Simulation summary

Task: estimate the DFT-PBE result for the neutral point defect V_Ta in M'-type YTaO4 (supercell of 24 atoms).
Answer: M_tot per cell 5 μ_B

Task: estimate the DFT (LDA) result for rhombohedral S1 Te1 Zn2 in #160 (remark: doubtful: it includes the strain energy of another functional's geometry).
Answer: ΔH_f -0.44 eV/atom

Q: What does DFT-PBE give for the (11-20) face of hexagonal tantalum lead sulfide (TaPbS2) in #194 (thickness t = 8.4 Å)?
A: The average nearest-neighbour interatomic distance is 2.547 Å, the film thickness measured between the outermost atomic centers is 6.931 Å and the separation of the closest pair of atoms is 2.348 Å.

Task: estimate the rev-vdW-DF2 result for β-GaSe in #194.
Answer: volume 25.0 Å^3/atom
Measurements on GaSe (P63/mmc) find a volume of 24.24 Å³/atom (diffraction).

Task: estimate the DFT (LDA) result for a (010)-oriented orthorhombic Nb-V-Sn compound Nb2VSn surface in #40 (thickness t = 3.7 Å).
Answer: vacuum work function 4.63 eV

Task: estimate the AM05 result for a neutral F interstitial in lonsdaleite (C) in P63/mmc (72-atom cell) (remark: doubtful: the moment doesn't fit the electron count, so bands are partly filled on this k-mesh).
Answer: M_tot per cell 0.631 μ_B and highest spin magnetic moment among all atomic sites 0.091 μ_B

Q: What does DFT-PBEsol give for a neutral V vacancy in CoV2O6 in C2/m (27-atom cell, from the pure elements) (remark: doubtful)?
A: The formation enthalpy is 8.97 eV.

Q: What does SevenNet-0 (machine-learned potential) give for Ag4IBr3 in Pm-3m?
A: The Γ-point frequency of the computational cell's topmost phonon branch is 98.78 cm^-1 and the ΔH_mix relative to AgBr (Fm-3m) and AgI (Fm-3m) is -2.155 meV per atom.